Computed values

According to DFT-PBEsol, Al2Ni3 (P4/mmm) has a lattice constant a of 2.879 Å, a lattice constant c of 13.80 Å, a density of 6.678 g/cm³, a mean distance to the nearest neighbour of 2.451 Å, a shortest distance from Al to its first shell of neighbours of 2.422 Å and a longest distance from Al to its first shell of neighbours of 2.879 Å. According to DFT-PBE, Au3ClCsP (P3m1) has a lattice constant a of 6.058 Å, a lattice constant c of 6.201 Å, a density of 6.659 g/cm³ and a mean distance to the nearest neighbour of 2.592 Å. According to DFT-PBEsol, SnSb2Te4 (I-4m2) has a lattice constant a of 6.110 Å, a lattice constant c of 12.18 Å, a density of 6.372 g/cm³ and a mean distance to the nearest neighbour of 3.039 Å. In the lab, SnSb2Te4 (trigonal, R-3m) shows a density of 6.493 g/cm³ (calculated from lattice parameters). According to DFT-PBEsol, Na2SeO3 (P321) (+2.25% biaxial strain in the (0001) plane) has a lattice constant a of 5.718 Å, a lattice constant c of 6.250 Å, a density of 3.246 g/cm³, a mean distance to the nearest neighbour of 1.966 Å, a shortest distance from Na to its first shell of neighbours of 2.402 Å and a longest distance from Na to its first shell of neighbours of 2.519 Å. As measured, unstrained Na2SeO3 (monoclinic, P21/c) has a density of 3.4 g/cm³. At the DFT-PBE level, MnTi3 (Cmmm) shows a lattice constant a of 3.051 Å, a lattice constant b of 4.677 Å, a lattice constant c of 8.593 Å, a density of 5.377 g/cm³ and a mean distance to the nearest neighbour of 2.498 Å. At the DFT-PBE level, N5Ti3Zr2 (C2/m) (+2.4% uniaxial strain along [001]) shows a lattice constant a of 10.35 Å, a lattice constant b of 3.096 Å, a lattice constant c of 7.813 Å, a density of 6.076 g/cm³, a mean distance to the nearest neighbour of 2.134 Å and a shortest distance from Zr to its first shell of neighbours of 2.205 Å. At the DFT-PBEsol level, CdInAlO4 (R3m) shows a lattice constant a of 3.321 Å, a lattice constant c of 27.00 Å, a density of 6.148 g/cm³ and a mean distance to the nearest neighbour of 1.997 Å. At the DFT-PBEsol level, β-silicon nitride (+1.5% uniaxial strain along [0001]) shows a lattice constant a of 7.605 Å, a lattice constant c of 2.955 Å, a density of 3.148 g/cm³, a mean distance to the nearest neighbour of 1.737 Å, a shortest distance from Si to its first shell of neighbours of 1.734 Å and a longest distance from Si to its first shell of neighbours of 1.751 Å. In the lab, unstrained Si3N4 (hexagonal, P63/m) shows a = 7.608, c = 2.911 Å (298 K, hexagonal form with the shorter c axis). In the lab, unstrained Si3N4 (β, P63/m) shows a density of 3.2 g/cm³ (whisker). According to DFT-PBEsol, NiPt2Si4Ti (Pm) has a lattice constant a of 5.465 Å, a lattice constant b of 3.479 Å, a lattice constant c of 6.040 Å, a density of 8.807 g/cm³, a mean distance to the nearest neighbour of 2.397 Å and a β of the conventional cell of 90.06 °. At the DFT-PBEsol level, Br2Cs2Ni3P2 (Fmm2) (at 2 GPa) shows a lattice constant a of 6.021 Å, a lattice constant b of 13.46 Å, a lattice constant c of 10.45 Å, a density of 5.203 g/cm³, a mean distance to the nearest neighbour of 2.500 Å and a mean distance from the Br site to its 3 nearest neighbours of 2.422 Å. According to DFT-PBEsol, tantalum dioxyfluoride (TaO2F) (P4_2/mmc) has a lattice constant a of 3.946 Å, a lattice constant c of 7.719 Å, a density of 6.408 g/cm³, a mean distance to the nearest neighbour of 1.951 Å, a shortest distance from Ta to its first shell of neighbours of 1.930 Å and a longest distance from Ta to its first shell of neighbours of 1.973 Å. According to DFT-PBEsol, Hf2NbSi4Ti (Pmmm) has a lattice constant a of 3.707 Å, a lattice constant b of 4.548 Å, a lattice constant c of 7.548 Å, a density of 7.961 g/cm³ and a mean distance to the nearest neighbour of 2.618 Å. At the DFT-PBE level, Cu4NiSn (P6_3mc) shows a lattice constant a of 4.931 Å and a lattice constant c of 7.736 Å. At the DFT-PBE level, Cu3FeSi4 (R3) (at 7.5 GPa) shows a lattice constant a of 6.637 Å, a lattice constant c of 7.485 Å, a density of 6.260 g/cm³, a mean distance to the nearest neighbour of 2.388 Å, a shortest distance from Fe to its first shell of neighbours of 2.353 Å and a longest distance from Fe to its first shell of neighbours of 2.806 Å. At the r²SCAN+rVV10 level, MoReS4 (P-6m2) (at 6 GPa) shows a lattice constant a of 3.126 Å, a lattice constant c of 11.60 Å, a density of 6.944 g/cm³, a mean distance to the nearest neighbour of 2.384 Å and a mean distance from the Mo site to its 6 nearest neighbours of 2.387 Å. At the DFT-r2SCAN level, Ge2MoSi2W (Amm2) (+1% biaxial strain in the (001) plane) shows a lattice constant a of 4.662 Å, a lattice constant b of 4.667 Å, a lattice constant c of 7.963 Å, a density of 9.224 g/cm³, a mean distance to the nearest neighbour of 2.618 Å and a shortest distance from Ge to its first shell of neighbours of 2.600 Å. At the rev-vdW-DF2 level, CdSnS2 (P4mm) (at 0.5 GPa) shows a lattice constant a of 5.016 Å, a lattice constant c of 3.796 Å, a density of 5.133 g/cm³, a mean distance to the nearest neighbour of 2.643 Å, a shortest distance from Cd to its first shell of neighbours of 2.586 Å and a longest distance from Cd to its first shell of neighbours of 2.586 Å. According to DFT-r2SCAN, GeSi7 (C2/m) (+0.75% biaxial strain in the (010) plane) has a lattice constant a of 25.51 Å, a lattice constant b of 3.853 Å, a lattice constant c of 6.745 Å, a density of 2.708 g/cm³, a mean distance to the nearest neighbour of 2.367 Å and a shortest distance from Ge to its first shell of neighbours of 2.391 Å. At the DFT-PBE level, Zr7C3N4 (C2/m) (+1.6% biaxial strain in the (001) plane) shows a lattice constant a of 14.57 Å, a lattice constant b of 3.339 Å, a lattice constant c of 8.000 Å, a density of 6.752 g/cm³, a mean distance to the nearest neighbour of 2.321 Å and a shortest distance from N to its first shell of neighbours of 2.315 Å. According to DFT-PBE, lithium arsenate (Li3AsO4) (Pmn2_1) (+1% biaxial strain in the (001) plane) has a lattice constant a of 6.399 Å, a lattice constant b of 5.500 Å, a lattice constant c of 4.999 Å, a density of 3.015 g/cm³, a mean distance to the nearest neighbour of 1.821 Å and a shortest distance from Li to its first shell of neighbours of 1.964 Å. In the lab, Li3AsO4 (Pmn21) shows a = 6.276 Å (powder X-ray diffraction, on the paper's own axes). In the lab, unstrained Li3AsO4 (orthorhombic, Pmn21) shows a density of 3.07 g/cm³ (288 K). According to DFT-PBEsol, MgO5Zn4 (P3m1) (+1% biaxial strain in the (0001) plane) has a lattice constant a of 3.281 Å, a lattice constant c of 25.67 Å, a density of 5.077 g/cm³, a mean distance to the nearest neighbour of 1.980 Å, a shortest distance from Mg to its first shell of neighbours of 1.970 Å and a longest distance from Mg to its first shell of neighbours of 1.989 Å. At the DFT-PBEsol level, AlN2Sc (C2/m) (+1% biaxial strain in the (001) plane) shows a lattice constant a of 10.13 Å, a lattice constant b of 3.055 Å, a lattice constant c of 5.239 Å, a density of 4.155 g/cm³, a mean distance to the nearest neighbour of 2.101 Å and a shortest distance from Sc to its first shell of neighbours of 2.122 Å. At the DFT-r2SCAN level, In4N3Sb (P3m1) (at 2 GPa) shows a lattice constant a of 3.457 Å, a lattice constant c of 14.88 Å, a density of 6.718 g/cm³, a mean distance to the nearest neighbour of 2.235 Å and a mean distance from the In site to its first shell of neighbours of 2.143 Å. At the DFT-PBEsol level, bismuth tantalate (BiTaO4) (I4_1/amd) (-2% uniaxial strain along [001]) shows a lattice constant a of 7.502 Å, a lattice constant c of 6.628 Å, a density of 8.083 g/cm³, a mean distance to the nearest neighbour of 1.939 Å, a shortest distance from O to its first shell of neighbours of 1.852 Å and a longest distance from O to its first shell of neighbours of 1.852 Å. Experimentally, unstrained BiTaO4 (phase not stated) has a density of 9.149 g/cm³ (from XRD lattice parameters). At the rev-vdW-DF2 level, super-tetragonal bismuth ferrite (+3% biaxial strain in the (001) plane) shows a lattice constant a of 3.826 Å, a lattice constant c of 4.539 Å, a density of 7.817 g/cm³, a mean distance to the nearest neighbour of 2.005 Å, a shortest distance from O to its first shell of neighbours of 1.845 Å and a longest distance from O to its first shell of neighbours of 1.996 Å. Experimentally, unstrained BiFeO3 (R3c) has a density of 8.39 g/cm³ (polycrystal, X-ray). According to DFT-PBEsol, NbO4Ti (P-4m2) (at 1.5 GPa) has a lattice constant a of 3.443 Å, a lattice constant c of 5.048 Å, a density of 5.683 g/cm³, a mean distance to the nearest neighbour of 1.960 Å, a shortest distance from O to its first shell of neighbours of 1.960 Å and a longest distance from O to its first shell of neighbours of 1.960 Å. According to DFT-PBE, spinel zinc thiochromite (spins ferromagnetic) has a lattice constant a of 10.03 Å, a density of 3.914 g/cm³ and a mean distance to the nearest neighbour of 2.370 Å. As measured, ZnCr2S4 (H1_1 (spinel type), Fd-3m) has a = 9.94 Å (diffraction). As measured, ZnCr2S4 (kalininite, Fd-3m) has a density of 4.04 g/cm³. According to DFT-r2SCAN, Cd2Pb3Se5 (C2/m) (-1% biaxial strain in the (001) plane) has a lattice constant a of 13.06 Å, a lattice constant b of 6.005 Å, a lattice constant c of 9.400 Å, a density of 7.752 g/cm³, a mean distance to the nearest neighbour of 2.853 Å and a shortest distance from Cd to its first shell of neighbours of 2.760 Å. According to PBE+D3(BJ), S2Se2TaW (P3m1) (+1% biaxial strain in the (0001) plane) has a lattice constant a of 3.320 Å, a lattice constant c of 24.70 Å, a density of 8.266 g/cm³, a mean distance to the nearest neighbour of 2.498 Å, a shortest distance from S to its first shell of neighbours of 2.433 Å and a longest distance from S to its first shell of neighbours of 2.455 Å. According to DFT-PBE, Bi2NiRu (P-3m1) has a lattice constant a of 4.160 Å, a lattice constant c of 5.500 Å, a density of 11.64 g/cm³, a mean distance to the nearest neighbour of 2.753 Å, a shortest distance from Ru to its first shell of neighbours of 2.750 Å and a longest distance from Ru to its first shell of neighbours of 2.778 Å. According to PBE+U, FeMgO4V (Cmcm) has a lattice constant a of 5.799 Å, a lattice constant b of 8.781 Å and a lattice constant c of 6.548 Å. At the DFT-PBEsol level, monoclinic tungsten diphosphide (+2% biaxial strain in the (100) plane) shows a lattice constant a of 8.432 Å, a lattice constant b of 3.212 Å, a lattice constant c of 7.602 Å, a density of 9.162 g/cm³, a mean distance to the nearest neighbour of 2.391 Å and a shortest distance from P to its first shell of neighbours of 2.192 Å. Measurements on WP2 (alpha, monoclinic OsGe2-type, C2/m) find a = 8.49, b = 3.162, c = 7.456 Å (single crystal, single-crystal X-ray diffraction, on the paper's own axes). Measurements on unstrained WP2 (α, C2/m) find a density of 9.3 g/cm³.